Simulation summary

- Fe3Co2, (0001) slab, about 8 Å thick ({111} on the underlying cubic axes): PW91 electronic DOS in a window of about ±0.2 eV centered on the Fermi energy 0.879 states/eV per atom, spin polarization near the Fermi level -60.77 %, highest spin magnetic moment among all atomic sites 2.636 μ_B
- alpha-Ta(110), 16.4 Å film: PBEsol (remark: doubtful: it includes the strain energy of another functional's geometry) E_surf 2.56 J m-2; vs lab value: Ta (bcc, Im-3m): mean surface energy = 2.8 J/m²
- YSi2TaO8 in I-4m2, v_Si^{0} (site 1 of 2), 36-atom cell: r2SCAN average outward relaxation of the first-neighbor shell around the defect 0.097 Å, maximum host-atom displacement Δr_max 0.282 Å
- Al2PAs(11-20) in R-3m, 12.7 Å film: r2SCAN electronic DOS in a window of about ±0.2 eV centered on the Fermi energy 0.279 states/eV per atom
- β-BiI in C2/m, Pb_Bi (5-fold site), 1 in 12: PBE+D3 (remark: doubtful) net magnetic moment of the simulation cell (spin only) 0.499 μ_B, highest spin magnetic moment among all atomic sites 0.271 μ_B
- LaNi2P2 in I4/mmm, (100) surface, 5.9 Å film: r2SCAN+rVV10 work function Φ 3.87 eV
- ScVAl2Sb2 in F222: PBEsol a 5.318 Å, b 9.055 Å, c 9.293 Å, density 5.839 g/cm3, average nearest-neighbor distance 2.766 Å, avg. distance from V to its 14 NNs 3.102 Å
- Nb3N5 in Cmcm, (001) surface, 10.3 Å film: PET-OMAD-S (machine-learned potential) E_surf 1.61 J m-2
- Ti2SSe3, atomically thin sheet: PBEsol (remark: doubtful) work function Φ 5.36 eV
- L11 PtCu in R-3m, neutral Cu vacancy, 32-atom cell: PBE average outward relaxation of the first-neighbor shell around the defect -0.019 Å, maximum host-atom displacement Δr_max 0.022 Å
- AlP3O9 in Cc: PBE+D3 average volume per atom 11.7 Å³ per atom; vs lab value: AlP3O9 (P21/c): volume = 13.98 Å³/atom (296 K, diffraction)
- 2H-CuGaO2 in P63/mmc, neutral Ga vacancy, under -1% of biaxial strain in the (0001) plane, 32-atom cell: PBE average outward relaxation of the first-neighbor shell around the defect 0.120 Å, maximum host-atom displacement Δr_max 0.142 Å
- TlSbO2 in P4mm, Zn_Tl, under -2.25% of biaxial strain in the (001) plane (on the ordered crystal's own axes), 25% Zn: rev-vdW-DF2 net magnetic moment of the simulation cell (spin only) 0.903 μ_B, highest spin magnetic moment among all atomic sites 0.139 μ_B
- Mn2AlSb in P21: PBE heat of formation -0.01 eV per atom
- SnSi6Ge7 in R3, Sn_Si^{0} (site 1 of 2), 28-atom cell, from the pure elements: r2SCAN+rVV10 (remark: doubtful: it includes the strain energy of another functional's geometry) formation energy 0.22 eV
- AuBr in P42/ncm: r2SCAN+D3(BJ) a 4.196 Å, c 12.49 Å, density 8.365 g/cm3, average nearest-neighbor distance 2.473 Å, average interlayer spacing 6.244 Å; vs lab value: a = 4.296, c = 12.146 Å (diffraction); AuBr (tetragonal): density = 8.2 g/cm³ (298 K)
- HfSnO4 in P21/m, (001) surface, 13.6 Å film: PBEsol electron affinity (EA) 4.71 eV
- Si5Ge3 in P-43m: r2SCAN+rVV10 GH 63.80 GPa, VRH Young's modulus 155.1 GPa, c11 154.8 GPa, c12 58.73 GPa, c44 77.14 GPa, νH 0.215
- BeZnO2(110) in I-42d, 4.5 Å film: PBEsol electron affinity (EA) 3.52 eV
- MoRu in Pm-3m, (110) surface, 6.6 Å film: PBE (remark: doubtful) net spin moment 0.08 μ_B/atom
- Zn2SiO4 phase II, Cu_i^{0}, 28-atom cell, from the pure elements: MS2 (remark: doubtful: it includes the strain energy of another functional's geometry) formation energy 3.68 eV
- Sc3In2N5 in C2/m, Co_In, 1 in 6: PBEsol theoretical maximum bandgap in the neighbourhood of the Fermi energy 0.771 eV, theoretical energy gap between occupied and unoccupied states 0.771 eV
- RuPt in P-6m2: PBEsol electronic DOS in a window of about ±0.2 eV centered on the Fermi energy 1.349 states/eV per atom, mean Fermi velocity ⟨vF⟩ 3.672 10⁵ m/s
- WMoTe4 in Pmma, atomically thin sheet, 2 layers: optB88-vdW (remark: doubtful) hole effective mass mh* harmonically averaged over directions 0.562 mₑ
- TaVN2 in P321: PBE electronic DOS in a window of about ±0.4 eV centered on the Fermi energy 0.240 states/eV per atom
- cubic spinel CdIn2O4, v_In^{0}, 28-atom cell, from the pure elements: MACE-MPA-0 (machine-learned potential) formation energy 8.06 eV
- rutile (TiO2), (100) slab, 11.5 Å film: WC electron affinity (EA) 5.53 eV; vs lab value: TiO2 (rutile, P42/mnm): electron affinity = 3.9 eV (approximate)
- Cd5S2Se2Te(100) in I-4m2, 6.5 Å film: PBEsol electron affinity (EA) 4.18 eV
- TiReSi in P-62m, v_Ti^{0}, 27-atom cell, from the pure elements: WC (remark: doubtful: it includes the strain energy of another functional's geometry) formation energy 4.85 eV
- monoclinic HfO2(010), 5.2 Å film: SCAN (remark: doubtful: it includes the strain energy of another functional's geometry) E_surf 2.81 J m-2
- Fe2O3(0001) in R-3c, 4.4 Å film: PBEsol (remark: doubtful) work function Φ 4.04 eV; vs lab value: Fe2O3 (α, R-3c): work function = 4.5 eV (single crystal, (0001) face, ion-bombarded surface)
- GeSiO4(010) in Cmmm, 15.3 Å film: r2SCAN+D3(BJ) theoretical electronic band gap 3.12 eV